Computed values

Within rev-vdW-DF2, TiMnTe4 (P-3m1) (at 2 GPa) is found to have a density of electronic states g(E) within roughly 0.2 eV on either side of the Fermi level of 0.623 states/eV per atom, a DOS spin polarization near E_F of -22.59 % and a largest local spin magnetic moment μ_spin of 2.835 Bohr magnetons. Within PET-MAD-S 1.6 (machine-learned potential), In2AlNP2 (P3m1) is found to have a lowest optical phonon frequency at Γ (imaginary shown as negative) of 48.40 cm-1. Within HSE06+BSE, α-cristobalite SiO2 (P41212) is found to have an E_B of the lowest-lying direct exciton of 1.236 eV and an index of refraction at 589 nm (excitons included) of 1.540. Experiment gives it a refractive index of 1.484 (low-cristobalite, at 589 nm, 298 K, synthetic, mean index, white light, immersion). Experiment gives SiO2 (α-quartz, P3121) an exciton binding energy of 0.6 eV (single crystal, approximate, absorption edge minus first exciton peak). ordered Ta0.5Nb1.5Ni (Amm2) (-2.4% (100) biaxial strain, out-of-plane dimension fixed) was studied in PET-MAD-S 1.6 (machine-learned potential), where its lowest optical phonon frequency at Γ (imaginary shown as negative) equals 111.5 cm-1. Within HSE06+D3(BJ), Nb2O2IBr3 (P1) (+3% uniaxial strain along [010]) is found to have a lowest optical phonon frequency at Γ (imaginary shown as negative) of 65.70 cm-1. NaLi2I3Br6 (C2/m) was studied in PBEsol, where its volume equals 32.2 Å3/atom. Within Stillinger-Weber (force field), Cd2HgZnS4 (cadmium mercury zinc sulfide) (R3m) ([1-100] axis strained uniaxially by +3%) (remark: without LO-TO splitting) is found to have a highest optical phonon frequency at Γ of 438 cm-1. CrSb2 (I4/mcm) was studied in HSE06, where its volume equals 22.4 Å3/atom. In the lab, CrSb2 (Pnnm) shows a volume of 22.59 Å³/atom (diffraction).